formula & space group & system & method & remark & net moment [μB per atom] & experiment \\
\hline
hafnium iron antimonide (HfFeSb) & P63mc & - & LDA & - & 0.29 & - \\
gadolinium palladium oxide (Gd4PdO7) & C2/m & - & HSE06 & - & 2.33 & - \\
calcium osmium bismuth oxide (Ca2OsBiO6) & R-3 & - & HSE12 & - & 0.30 & - \\
rubidium manganese iron fluoride (Rb3MnFe2F9) & P4/mmm & - & r²SCAN & - & 0.33 & - \\
MnIr4Al5 & P4/mmm & on the lattice of MnCo4Al5 & LDA & - & 0.11 & - \\
Na2IrF6 & P-31m & at 2.5 GPa & HISS & - & 0.11 & - \\
Hf-Fe-Al compound HfFe4Al & F-43m & ↑↑ spin arrangement & LDA & - & 0.91 & - \\
Mn2CaNP & Cmcm & - & HSE06 & - & 1.11 & - \\
Cu2MnSO6 & R3 & - & PBEsol & doubtful & 0.30 & - \\
Ta2ReS4Se2 & P3m1 & - & LDA (VWN) & - & 0.02 & - \\
MoCo3Si2 & P4/mmm & on the lattice of MoRu3Si2 & PBEsol+SOC & - & 0.36 & - \\
Co-Ag-Al compound Co4Ag3Al & Cm & - & LDA (VWN) & - & 0.66 & - \\
V-Pt compound VPt3 & P63/mmc & ferromagnetic order & r2SCAN+rVV10 & - & 0.28 & VPt3 (Pm-3m): saturation moment per atom 0.025 μB (4.2 K, high-field magnetization to 150 kOe) \\
C6H6Cl6FeO9Ru2 & P-1 & external pressure of 1 GPa & r2SCAN+rVV10 & - & 0.13 & - \\
V2InO6 & C2/m & +2.25% biaxial strain in the (001) plane & TM & - & 0.11 & - \\
AgCo4 & I4/m & on the lattice of IrCo4 & r²SCAN & - & 1.43 & - \\
Fe-Pt compound Fe4Pt3 & I4/mmm & - & PBEsol & - & 1.75 & - \\
CrB-type manganese monoboride & - & - & WC & - & 0.79 & saturation moment per atom 0.77 μB (10 K, vibrating-sample magnetometry) \\
manganese sesquioxide & R-3c & - & HSE06 & - & 0.00 & - \\
FeCeSrBaO6 & F-43m & - & TM & - & 0.20 & - \\
vanadium selenide (V3Se4) & P-1 & +1.5% [100] uniaxial strain & PBEsol & - & 0.00 & - \\
Ce2GeCl2 & P-3m1 & external pressure of 2 GPa & HSE06+D3(BJ) & - & 0.40 & - \\
UCo2Ge2 & I4/mmm & +2.4% biaxial strain in the (001) plane & PBEsol & doubtful & 0.58 & - \\
V-Ni-Pd compound V2Ni5Pd5 & Pmmm & at the lattice parameters of Nb2Ni5Pd5 & PBEsol & - & 0.00 & - \\